DFT results

At the DFT (r2SCAN) level, Zr₃GeO₈ [I4̄2m] (+2% biaxial strain in the (110) plane) (remark: without LO-TO splitting) shows a highest zone-center phonon frequency of 758 cm-1.
At the PET-OMat-S (machine-learned potential) level, Mn₄ZnS₂Te₃ [R3m] (remark: without LO-TO splitting) shows a highest zone-center phonon frequency of 289 cm-1.
According to DFT (PBEsol), V₂BaO₆ [C2/m] (remark: without LO-TO splitting) has a highest zone-center phonon frequency of 994 cm-1.
At the DFT (PBEsol) level, CdScAu2Si2 [P-6m2] (remark: without LO-TO splitting) shows a highest zone-center phonon frequency of 339 cm-1.
According to AM05, C15 Co₂Ti [Fd3̄m] (remark: without LO-TO splitting) has a highest zone-center phonon frequency of 396 cm-1.
According to PET-OMAD-S (machine-learned potential), SnSi2Ge3 [Cm] (remark: without LO-TO splitting) has a highest zone-center phonon frequency of 449 cm-1.
At the DFT (PBEsol) level, Ta₂Sr₂O₇ [Cmcm] (at 20 GPa) (remark: without LO-TO splitting) shows a highest zone-center phonon frequency of 977 cm-1.
At the DFT (PBEsol) level, Sc₂Ba₂O₅ [C2/m] (remark: without LO-TO splitting) shows a highest zone-center phonon frequency of 606 cm-1.
At the DFT (r2SCAN) level, TiCs₂Cl₄Br₂ [C2/m] (on the lattice of Cs2HfCl4Br2) (remark: without LO-TO splitting) shows a highest zone-center phonon frequency of 319 cm-1.
Experimentally, NiS (R3m) has a highest zone-centre phonon of 370 cm⁻¹ (Raman). According to DFT (r2SCAN), alpha-NiS [P63/mmc] (remark: without LO-TO splitting) has a highest zone-center phonon frequency of 294 cm-1.
At the DFT (r2SCAN) level, Pb5C4Ge [Cm] (remark: without LO-TO splitting) shows a highest zone-center phonon frequency of 517 cm-1.
According to DFT (r2SCAN), HfZnO₃ [R3c] (+1.5% uniaxial strain along [1-100]) (remark: without LO-TO splitting) has a highest zone-center phonon frequency of 753 cm-1.
At the MACE-MPA-0 (machine-learned potential) level, MnCd3O4 [Pmmm] (remark: not the ground state; without LO-TO splitting) shows a highest zone-center phonon frequency of 424 cm-1.
At the rVV10 level, Nb₂WTaS₈ [P3m1] (remark: without LO-TO splitting) shows a highest zone-center phonon frequency of 395 cm-1.
At the EAM (force field) level, TiAl3-type Pd₃Ta (+3% biaxial strain in the (001) plane) (remark: without LO-TO splitting) shows a highest zone-center phonon frequency of 193 cm-1.
According to DFT (PBEsol), B₇AlN₄P₄ [P3m1] (remark: without LO-TO splitting) has a highest zone-center phonon frequency of 1121 cm-1.